| formula | space group | functional | remark | mean atomic volume [Å^3/atom] | expt. |
|---|---|---|---|---|---|
| MgYbGa4 | P-6m2 | r2SCAN | - | 18.9 | - |
| silver monochloride (AgCl) | R3m | PBEsol | - | 25.5 | AgCl (Fm-3m): volume 21.33 Å³/atom (diffraction) |
| BaPd2GaSb | P4/nmm | PBEsol | - | 22.1 | - |
| Mg8Au2Cu4AlGa | P2/m | PET-OMat-S (machine-learned potential) | - | 17.0 | - |
| CaZn2AlSi | Imm2 | r2SCAN | - | 18.2 | - |
| RbLiZnTeS | C222_1 | r2SCAN | - | 26.3 | - |
| SrNbIr | P4/nmm | r2SCAN | - | 25.5 | - |
| ordered Cu4Si0.5Ge0.5 | P4/m | PBEsol | - | 11.7 | - |
| FeCoPt | I4mm | MACE-MPA-0 (machine-learned potential) | - | 13.1 | - |
| Cd4Au4In3Sn | P-43m | MS-PBEl | - | 23.0 | - |
| Co3CuNi | Cm | r2SCAN | - | 10.9 | - |
| ordered Mg0.5Zn0.5O | Pna2_1 | MACE-MPA-0 (machine-learned potential) | - | 12.2 | - |
| Si3C2 | Imm2 | PBEsol | - | 11.8 | - |
| MnFe4PtNi4 | P4mm | r2SCAN | doubtful | 12.0 | - |
| Sr2NiPt3Si4 | P-4m2 | PBEsol | - | 17.5 | - |
| YTiO3 | R3c | PBEsol | - | 11.7 | YTiO3 (Pnma): volume 11.55 Å³/atom (293 K, diffraction) |
| ordered Sn0.5Ge0.25Si0.25 | P-3m1 | r2SCAN | - | 28.0 | - |
| MgZn5O6 | C2/m | r2SCAN | - | 9.7 | - |
| BaPtGaPbGe | Aem2 | optB88-vdW | - | 25.5 | - |
| SrNiAs2 | Cmcm | MACE-MPA-0 (machine-learned potential) | - | 20.3 | - |
| Y2Zr2N3 | C2/m | PET-OMat-S (machine-learned potential) | - | 15.6 | - |
| Ti2NbPt3 | Imma | PBEsol | - | 15.3 | - |
| BaAuZn2Si | I4mm | PET-OMat-S (machine-learned potential) | - | 22.1 | - |
| Fe2Co2PtNi | P-3m1 | PET-OMat-S (machine-learned potential) | - | 12.2 | - |